DFT results

When LuTi<sub>2</sub>Mn<sub>3</sub> (space group P4/mmm, tetragonal) is calculated with MACE-MPA-0 (machine-learned potential), the volume is 15 Å³ per atom.
We ran GGA-PBEsol on Ba3GeS2O3 (space group R3m) and found that its volume is 23 Å³ per atom.
When Ba2BiSbO6 (space group R-3) is calculated with GGA-PBEsol, the volume is 16 Å³ per atom. Measurements on it find a volume of 15.66 Å³/atom (diffraction).
We ran r2SCAN meta-GGA on ordered MgS<sub>0.5</sub>Te<sub>0.5</sub> (space group P3m1, trigonal) and found that its volume is 28 Å³ per atom.